GGA-PBEsol gives chromium ruthenium phosphide (Cr3Ru3P2) (#6) a mass per unit volume of 8.700 g/cm^3, a mean nearest-neighbor separation of 2.335 Å, an a-axis lattice constant of 4.834 Å, a unit-cell parameter b of 2.814 Å, a c lattice constant of 7.312 Å and an angle β between the conventional lattice vectors a and c of 90.52 deg.

Experiment gives SiC (6H, P63mc) a density of 3.217 g/cm³ (X-ray). GGA-PBEsol gives SiC (#9) a mass per unit volume of 3.076 g/cm^3, a mean nearest-neighbor separation of 1.751 Å, an a-axis lattice constant of 9.518 Å, a unit-cell parameter b of 5.386 Å, a c lattice constant of 5.067 Å and an angle β between the conventional lattice vectors a and c of 90.15 deg.

rev-vdW-DF2 predicts that GeBiSb3Se7 (#156) has a mass per unit volume of 6.229 g/cm^3, a mean nearest-neighbor separation of 2.847 Å, an a-axis lattice constant of 4.072 Å, a c lattice constant of 22.28 Å and a Se-site bond distance averaged over the first neighbor shell of 2.911 Å.

GGA-PBE gives yttrium indium nitride (Y3InN4) (#12) a mass per unit volume of 6.327 g/cm^3, a mean nearest-neighbor separation of 2.417 Å, an a-axis lattice constant of 11.33 Å, a unit-cell parameter b of 3.449 Å, a c lattice constant of 5.959 Å and an angle β between the conventional lattice vectors a and c of 99.38 deg.

GGA-PBE predicts that ordered Hf0.25Zr0.75O2 (#47) has a mass per unit volume of 6.182 g/cm^3, a mean nearest-neighbor separation of 2.108 Å, an a-axis lattice constant of 3.256 Å, a unit-cell parameter b of 6.914 Å, a c lattice constant of 6.922 Å and a ⟨dNN⟩ (Zr site, 6-fold coordination) of 2.115 Å.

GGA-PBE gives zirconium tungsten oxide (Zr3WO8) (#1) a mass per unit volume of 6.964 g/cm^3, a mean nearest-neighbor separation of 2.067 Å, an a-axis lattice constant of 5.125 Å, a unit-cell parameter b of 5.185 Å, a c lattice constant of 5.348 Å and a ⟨dNN⟩ (Zr site, 7-fold coordination) of 2.172 Å.

GGA-PBE predicts that CaPbZr2O6 (Pmm2) has a mass per unit volume of 5.915 g/cm^3, a mean nearest-neighbor separation of 2.119 Å, an a-axis lattice constant of 4.096 Å, a unit-cell parameter b of 8.232 Å, a c lattice constant of 4.378 Å and a ⟨dNN⟩ (Ca site, 12-fold coordination) of 2.902 Å.

In experiments on PtZn (P4/mmm), a = 2.864, c = 3.51 Å (diffraction). GGA-PBE gives L10 PtZn (#123) a mass per unit volume of 14.79 g/cm^3, a mean nearest-neighbor separation of 2.693 Å, an a-axis lattice constant of 2.880 Å, a c lattice constant of 3.524 Å and a ⟨dNN⟩ (Zn site, 12-fold coordination) of 2.756 Å.

DFT-LDA gives calcium aluminum tantalum oxide (Ca2AlTaO6) (#123) a mass per unit volume of 5.659 g/cm^3, a mean nearest-neighbor separation of 2.015 Å, an a-axis lattice constant of 3.844 Å, a c lattice constant of 7.628 Å and a ⟨dNN⟩ (Ca site, 12-fold coordination) of 2.725 Å.

GGA-PBE predicts that Zr6NbGeO16 (#5) has a mass per unit volume of 5.888 g/cm^3, a mean nearest-neighbor separation of 1.991 Å, an a-axis lattice constant of 11.77 Å, a unit-cell parameter b of 5.089 Å, a c lattice constant of 10.17 Å and an angle β between the conventional lattice vectors a and c of 116.2 deg.

GGA-PBE predicts that TiSiO4 (Pmma) has a mass per unit volume of 1.864 g/cm^3 and a mean nearest-neighbor separation of 1.687 Å.

GGA-PBEsol predicts that ordered SnHf0.5Ti0.5O3 (#225) has a mass per unit volume of 7.236 g/cm^3, a mean nearest-neighbor separation of 2.134 Å, an a-axis lattice constant of 8.010 Å and a ⟨dNN⟩ (Sn site, 12-fold coordination) of 2.832 Å.

Measurements on Nb (Im-3m) find a density of 8.569 g/cm³ (293 K). GGA-PBE gives hcp Nb (#194) a mass per unit volume of 8.296 g/cm^3, a mean nearest-neighbor separation of 2.864 Å, an a-axis lattice constant of 2.864 Å, a c lattice constant of 5.237 Å and a shortest distance between niobium and a neighbouring atom of 2.864 Å.

When BN (F-43m) is measured, the density is 3.47 g/cm³ (zinc blende (c-BN)) and a = 3.615 Å (zinc blende, high-pressure form). rev-vdW-DF2 gives BN (#216) a mass per unit volume of 3.479 g/cm^3, a mean nearest-neighbor separation of 1.567 Å, an a-axis lattice constant of 3.618 Å and a shortest distance between boron and a neighbouring atom of 1.567 Å.

GGA-PBE predicts that AuCu3-type Pd3Mg has a mass per unit volume of 9.133 g/cm^3, a mean nearest-neighbor separation of 2.806 Å, an a-axis lattice constant of 3.968 Å and a ⟨dNN⟩ (Mg site, 12-fold coordination) of 2.806 Å.

GGA-PBEsol gives platinum beryllium germanide (Pt2BeGe) (#225) a mass per unit volume of 14.56 g/cm^3, a mean nearest-neighbor separation of 2.595 Å, an a-axis lattice constant of 5.993 Å and a ⟨dNN⟩ (Ge site, 8-fold coordination) of 2.595 Å.

r²SCAN+D3(BJ) predicts that TiWS2Se2 (#156) has a mass per unit volume of 6.337 g/cm^3, a mean nearest-neighbor separation of 2.467 Å, an a-axis lattice constant of 3.305 Å, a c lattice constant of 25.14 Å and a ⟨dNN⟩ (Ti site, 6-fold coordination) of 2.496 Å.

GGA-PBEsol predicts that ordered Hf0.75Zr0.25Se2 (#111) has a mass per unit volume of 7.579 g/cm^3, a mean nearest-neighbor separation of 2.639 Å, an a-axis lattice constant of 6.468 Å, a c lattice constant of 6.591 Å and a Se-site bond distance averaged over the first neighbor shell of 3.037 Å.

GGA-PBEsol predicts that Co3NiGe2Si2 (#6) has a mass per unit volume of 7.460 g/cm^3, a mean nearest-neighbor separation of 2.280 Å, an a-axis lattice constant of 5.221 Å, a unit-cell parameter b of 3.152 Å, a c lattice constant of 5.909 Å and an angle β between the conventional lattice vectors a and c of 90.00 deg.

rev-vdW-DF2 gives ordered GeS1.5Se0.5 (#156) a mass per unit volume of 4.311 g/cm^3, a mean nearest-neighbor separation of 2.459 Å, an a-axis lattice constant of 3.474 Å, a c lattice constant of 11.81 Å and a ⟨dNN⟩ (Ge site, 6-fold coordination) of 2.468 Å.

PBE+D3(BJ) gives ordered Sc2Se1.5Te1.5 (#8) a mass per unit volume of 5.655 g/cm^3, a mean nearest-neighbor separation of 2.774 Å, an a-axis lattice constant of 14.06 Å, a unit-cell parameter b of 3.685 Å, a c lattice constant of 9.154 Å and an angle β between the conventional lattice vectors a and c of 98.17 deg.

GGA-PBE predicts that titanium niobium tungsten nitride (TiNbWN3) (#44) has a mass per unit volume of 9.927 g/cm^3, a mean nearest-neighbor separation of 2.127 Å, an a-axis lattice constant of 3.023 Å, a unit-cell parameter b of 4.330 Å, a c lattice constant of 9.369 Å and a ⟨dNN⟩ (W site, 6-fold coordination) of 2.188 Å.

When CrSb2 (loellingite, Pnnm) is measured, the density is 7.25 g/cm³ (80 K). GGA-PBE predicts that CuAl2-type CrSb2 (opposite spins on successive (110) layers) has a mass per unit volume of 7.905 g/cm^3 and a mean nearest-neighbor separation of 2.859 Å.

DFT-LDA gives lead strontium titanium oxide (PbSrTi2O6) (#225) a mass per unit volume of 6.937 g/cm^3, a mean nearest-neighbor separation of 2.099 Å, an a-axis lattice constant of 7.752 Å and a ⟨dNN⟩ (Pb site, 12-fold coordination) of 2.741 Å.

Measurements on Si3N4 (Fd-3m) find a density of 4.03 g/cm³ (γ, spinel) and a = 7.738 Å (γ, spinel). GGA-PBEsol predicts that gamma-Si3N4 has a mass per unit volume of 4.010 g/cm^3, a mean nearest-neighbor separation of 1.807 Å, an a-axis lattice constant of 7.746 Å and a shortest distance between silicon and a neighbouring atom of 1.777 Å.

GGA-PBE gives barium tin ruthenium oxide (BaSnRu2O6) (#44) a mass per unit volume of 7.160 g/cm^3, a mean nearest-neighbor separation of 2.100 Å, an a-axis lattice constant of 5.726 Å, a unit-cell parameter b of 7.756 Å, a c lattice constant of 5.787 Å and a ⟨dNN⟩ (Sn site, 12-fold coordination) of 2.833 Å.

GGA-PBEsol predicts that strontium hafnium manganese oxide (Sr2HfMnO6) (#87) has a mass per unit volume of 6.880 g/cm^3, a mean nearest-neighbor separation of 2.059 Å, an a-axis lattice constant of 5.549 Å, a c lattice constant of 7.912 Å and a shortest distance between manganese and a neighbouring atom of 1.897 Å.

GGA-PBEsol gives TiTaRuCo (Pmmm) a mass per unit volume of 11.35 g/cm^3, a mean nearest-neighbor separation of 2.630 Å, an a-axis lattice constant of 3.039 Å, a unit-cell parameter b of 4.293 Å, a c lattice constant of 4.362 Å and a ⟨dNN⟩ (Co site, 14-fold coordination) of 2.819 Å.

GGA-PBE predicts that TaSiC2 (#186) (P3m1 ordering, 50% unlike pairs) has a mass per unit volume of 7.766 g/cm^3 and a mean nearest-neighbor separation of 1.970 Å.

Measurements on NaSb (monoclinic, P21/c) find a density of 4.03 g/cm³ (calculated density). GGA-PBEsol gives sodium antimonide (NaSb) (#123) a mass per unit volume of 4.762 g/cm^3, a mean nearest-neighbor separation of 3.240 Å, an a-axis lattice constant of 3.240 Å, a c lattice constant of 4.810 Å and a ⟨dNN⟩ (Sb site, 12-fold coordination) of 3.294 Å.

Experiment gives HfS2 (P-3m1) a density of 6.03 g/cm³ and a = 3.629 Å (single crystal, 290 K, single-crystal X-ray diffraction). PBE+D3(BJ) predicts that CdI2-type HfS2 has a mass per unit volume of 6.204 g/cm^3, a mean nearest-neighbor separation of 2.541 Å, an a-axis lattice constant of 3.606 Å, a c lattice constant of 5.767 Å and a ⟨dNN⟩ (Hf site, 6-fold coordination) of 2.541 Å.

GGA-PBE predicts that Zr4C3N (#221) has a mass per unit volume of 6.712 g/cm^3, a mean nearest-neighbor separation of 2.341 Å, an a-axis lattice constant of 4.682 Å and a ⟨dNN⟩ (Zr site, 6-fold coordination) of 2.341 Å.